At the BEEF-vdW level, schafarzikite (FeSb<sub>2</sub>O<sub>4</sub>) shows a volume of 16.5 Å³ per atom. Experimentally, FeSb2O4 (P42/mbc) has a volume of 15.58 Å³/atom (diffraction).
According to optB88-vdW, cubic CsSnCl<sub>3</sub> in Pm-3m has a volume of 34.4 Å³ per atom. In the lab, CsSnCl3 (Pm-3m) shows a volume of 33.35 Å³/atom (diffraction).
At the B3LYP level, β-K2SO4-type Tl<sub>2</sub>SeO<sub>4</sub> (remark: it relaxed far from the starting structure) shows a volume of 21.4 Å³ per atom. Experiment gives it a volume of 18.91 Å³/atom (diffraction).
According to vdW-DF3-opt2, dwornikite (NiSO<sub>4</sub>·H<sub>2</sub>O) has a volume of 9.4 Å³ per atom. Measurements on NiSO4·H2O (C2/c) find a volume of 9.52 Å³/atom (273 K, diffraction).
According to vdW-DF-cx, Cs1 La1 O12 P4 in P2<sub>1</sub> has a volume of 16.4 Å³ per atom. In the lab, Cs1 La1 O12 P4 (P21) shows a volume of 16.23 Å³/atom (293 K, diffraction).
According to HSE06, delafossite CoPdO2 in R-3m has a volume of 10.2 Å³ per atom.
At the B3LYP level, Cs2SnI6 in Fm-3m shows a volume of 52.2 Å³ per atom. As measured, it has a volume of 43.67 Å³/atom (293 K, diffraction).
At the PBE level, Au3 Y1 in Pmmn shows a volume of 20.2 Å³ per atom.
According to r²SCAN+rVV10, paratellurite (TeO<sub>2</sub>) has a volume of 14.6 Å³ per atom. In experiments on it, the volume is 14.70 Å³/atom (diffraction).
At the MS2 level, spinel CdCr<sub>2</sub>S<sub>4</sub> shows a volume of 19.4 Å³ per atom. In the lab, it shows a volume of 19.05 Å³/atom (diffraction).
According to r²SCAN+D4, Heusler Pd<sub>2</sub>TiSn has a volume of 16.4 Å³ per atom.
At the vdW-DF2 level, Ba1 In2 O4 in P2<sub>1</sub>/c shows a volume of 16.2 Å³ per atom. Measurements on it find a volume of 14.68 Å³/atom (diffraction).
At the BLYP level, monoclinic ZrO<sub>2</sub> shows a volume of 12.4 Å³ per atom. Experimentally, ZrO2 (P21/c) has a volume of 11.74 Å³/atom (diffraction).
At the optB86b-vdW level, monoclinic KClO<sub>3</sub> shows a volume of 16.9 Å³ per atom. Experimentally, it has a volume of 17.05 Å³/atom (diffraction).
At the PBE+D3 level, Ba1 O12 Sm2 Ti4 in Pm shows a volume of 12.2 Å³ per atom.
At the revPBE+D3 level, CsCl-type HfCo shows a volume of 15.3 Å³ per atom. Experimentally, it has a volume of 15.84 Å³/atom (diffraction).
At the RPBE level, rock-salt LiCl in Fm-3m shows a volume of 18.2 Å³ per atom. As measured, it has a volume of 17.00 Å³/atom (diffraction).
At the PBEsol level, I6 Pb5 S2 in C2/m shows a volume of 35.0 Å³ per atom. When it is measured, the volume is 35.26 Å³/atom (diffraction).
According to RPBE, filled skutterudite PrFe<sub>4</sub>P<sub>12</sub> has a volume of 14.3 Å³ per atom. As measured, PrFe4P12 (Im-3) has a volume of 14.03 Å³/atom (diffraction).
At the r2SCAN level, antifluorite Li<sub>2</sub>Se shows a volume of 17.9 Å³ per atom. In the lab, Li2Se (Fm-3m) shows a volume of 18.05 Å³/atom (diffraction).
At the r²SCAN0 level, C8 Rb1 in Fddd shows a volume of 13.2 Å³ per atom.
At the HSE06 level, perovskite KMgF<sub>3</sub> in Pm-3m shows a volume of 12.8 Å³ per atom. Measurements on it find a volume of 12.70 Å³/atom (diffraction).
According to r²SCAN+D4, tetradymite-type Sb2Te2Se in R-3m has a volume of 31.3 Å³ per atom. Measurements on it find a volume of 30.32 Å³/atom (302 K, diffraction).
At the optB86b-vdW level, Ba2 Hg1 S5 in Pnma shows a volume of 27.2 Å³ per atom. Experiment gives it a volume of 27.67 Å³/atom (293 K, diffraction).
According to PBE, zircon-type NdVO<sub>4</sub> has a volume of 14.8 Å³ per atom. Experiment gives it a volume of 14.39 Å³/atom (diffraction).
According to B3LYP, β-MnS has a volume of 22.8 Å³ per atom. Experimentally, it has a volume of 21.95 Å³/atom (diffraction).
According to LDA, S4 Ta1 Tl3 in I-43m has a volume of 26.0 Å³ per atom. As measured, S4 Ta1 Tl3 (I-43m) has a volume of 28.20 Å³/atom (diffraction).
According to B3LYP, Cu2SnS3 in Cc has a volume of 21.5 Å³ per atom. In the lab, it shows a volume of 20.11 Å³/atom (diffraction).
According to B3LYP, cementite (Fe<sub>3</sub>C) in Pnma has a volume of 10.4 Å³ per atom. Experiment gives Fe3C (Pnma) a volume of 9.70 Å³/atom (320 K, diffraction).
At the PBE+D3 level, C15 LuRh<sub>2</sub> shows a volume of 16.9 Å³ per atom. In the lab, it shows a volume of 16.58 Å³/atom (diffraction).
At the revPBE+D3 level, Mn1 O4 Pb2 in P-42<sub>1</sub>c shows a volume of 15.2 Å³ per atom. In experiments on it, the volume is 14.98 Å³/atom (diffraction).
At the PET-OMat (a learned potential that was trained on PBE), at its own relaxed structure and not DFT's level, Co2 Mn1 Sn1 in Fm-3m shows a volume of 13.4 Å³ per atom. As measured, it has a volume of 13.57 Å³/atom (diffraction).